Computed values

SevenNet-l3i5 (machine-learned potential) gives β-trisilicon tetranitride a cell volume per atom of 10.6 Å³ per atom. In experiments on it, the volume is 10.39 Å³/atom (200 K, diffraction).

DFT (PBE) predicts that low cristobalite (silicon(IV) oxide) has a cell volume per atom of 15.3 Å³ per atom. Experiment gives it a volume of 14.27 Å³/atom (diffraction).

MACE-MPA-0 (machine-learned potential) gives ordered Hf₀.₂₅Zr₀.₇₅O₂ [No. 1] a cell volume per atom of 12.2 Å³ per atom.

PBE+D3(BJ) predicts that inverse perovskite Ba₃PbO [No. 221] has a cell volume per atom of 33.8 Å³ per atom. In experiments on Ba3PbO (Pm-3m), the volume is 32.54 Å³/atom (diffraction).